Calculated properties

| Compound | Symmetry | System | Method | Remark | Result | observed |
|---|---|---|---|---|---|---|
| LuBiC3N6 | R3, rhombohedral | - | DFT-HSE06 | - | calculated direct gap Eg,dir 4.027 eV | - |
| Ba2BiBr | R-3m, rhombohedral | (0001) in-plane biaxial strain of -3% | DFT-r2SCAN | - | calculated direct gap Eg,dir 1.076 eV | - |
| InGa2Al3N6 | P3m1, trigonal | - | DFT (LDA) | - | calculated direct gap Eg,dir 1.224 eV | - |
| C5FeO5 | C2/c, monoclinic | (001) in-plane biaxial strain of -1% | GW (G₀W₀@r2SCAN) | - | calculated direct gap Eg,dir 6.374 eV | - |
| HfZrTi2Se8 | - | freestanding sheet, ΔL/L0 = +1% along the in-plane direction orthogonal to a shortest lattice vector, other dimensions clamped | N12-SX | - | calculated direct gap Eg,dir 0.656 eV | - |
| Al7PAs2Sb4 | R3m, rhombohedral | under 6 GPa pressure | evGW0@PBEsol | - | calculated direct gap Eg,dir 1.322 eV | - |
| Pb5TaSb3O15 | P3m1, trigonal | - | TPSSh | - | calculated direct gap Eg,dir 2.461 eV | - |
| hexagonal La2O3 | - | - | WC | - | calculated direct gap Eg,dir 3.857 eV | La2O3 (C-form, Ia-3): optical gap = 5.6 eV (film, onset of strong absorption, UV absorption edge) |
| Sb2Te3 | P-3m1, trigonal | uniaxial strain ∥ [1-100]: +3%, transverse dimensions constant | M05-2X | - | calculated direct gap Eg,dir 2.538 eV | - |
| MgZnSn2O6 | R3, rhombohedral | - | DFT-r2SCAN | - | calculated direct gap Eg,dir 2.603 eV | - |
| Zn3Al3Si2TaO14 | P321, trigonal | - | evGW0@r2SCAN | - | calculated direct gap Eg,dir 6.211 eV | - |
| H6SeSBr2 | R3m, rhombohedral | - | sX-LDA | - | calculated direct gap Eg,dir 5.123 eV | - |
| BaScAuTe3 | Cmcm, orthorhombic | (001) in-plane biaxial strain of -2.4% | AK13 | - | calculated direct gap Eg,dir 0.982 eV | - |
| Zr3Si2GeN8 | Cm, monoclinic | under 10 GPa pressure | evGW0@r2SCAN | - | calculated direct gap Eg,dir 1.287 eV | - |
| BaCaAl4O8 | Pm, monoclinic | (100) in-plane biaxial strain of -2.25% | HSE12 | - | calculated direct gap Eg,dir 6.800 eV; median photon energy of the optical transitions 14.65 eV | - |
| C16H2Br2F10N4 | P-1, triclinic | - | evGW0@r2SCAN | - | calculated direct gap Eg,dir 4.888 eV | - |
| Na2ZnSiS4 | Pc, monoclinic | using the Ag2ZnSiS4 cell parameters | r2SCANh | - | calculated direct gap Eg,dir 4.958 eV | - |
| InAl5P2As4 | P3m1, trigonal | - | DD-PBE0 | - | calculated direct gap Eg,dir 1.808 eV; median photon energy of the optical transitions 5.001 eV | - |
| Mg4SSe2Te | C222, orthorhombic | ε_[001] = +0.8%, uniaxial | DFT-PBEsol | - | calculated direct gap Eg,dir 2.252 eV | - |
| BaSn2O3 | C2/c | at 2 GPa | GW (G₀W₀@HSE06) | - | calculated direct gap Eg,dir 2.796 eV; median photon energy of the optical transitions 6.303 eV | - |
| 2H-ScCuO2 | P63/mmc | - | M06-2X | doubtful: the step to a band edge, which was taken from another method's bands, may not hold here | calculated direct gap Eg,dir 7.051 eV | ScCuO2 (3-layer polytype, R-3m): optical gap = 3.88 eV (powder, UV-vis absorption spectra) |
| Rb2SbSeCl5 | I4mm, tetragonal | strained +1.12% in shear between [110] and [001] | mBJ | - | calculated direct gap Eg,dir 1.111 eV | - |
| GaAlSe2 | P-6m2 | -1% biaxial strain in the (0001) plane | r2SCAN+D3(BJ) | - | calculated direct gap Eg,dir 2.136 eV | - |
| K6AsBi | P-6m2, hexagonal | (10-10) in-plane biaxial strain of -1% | WC | doubtful: the gap is so narrow that the bands may be crossed or inverted | calculated direct gap Eg,dir 0.186 eV | - |
| Mg2GeTe4 | I-42m, tetragonal | using the Mg2SiTe4 cell parameters | evGW0@PBEsol | - | calculated direct gap Eg,dir 2.647 eV | - |
| C12H10P2Te2 | P1 | at 6 GPa | HSE06+D3(BJ) | - | calculated direct gap Eg,dir 1.055 eV | - |
| LiLa2TaO6 | P21/c, monoclinic | - | DFT-PBEsol | - | calculated direct gap Eg,dir 3.978 eV | - |
| Y2ZnSnO6 | C2/m | at 7.5 GPa | DFT-HSE06 | - | calculated direct gap Eg,dir 4.684 eV; median photon energy of the optical transitions 10.55 eV | - |
| cubic perovskite PbTiO3 | - | - | DFT-PBEsol | - | calculated direct gap Eg,dir 1.560 eV | - |
| SbGa3Se4Te2 | Cm, monoclinic | ε_[100] = +0.8%, uniaxial | DFT-HSE06 | - | calculated direct gap Eg,dir 1.853 eV | - |
| C14H12N2S4 | P-1, triclinic | under 2 GPa pressure | DFT (LDA) | - | calculated direct gap Eg,dir 0.666 eV | - |
| Ge3Si3N8 | C2, monoclinic | - | revPBE0 | - | calculated direct gap Eg,dir 5.587 eV | - |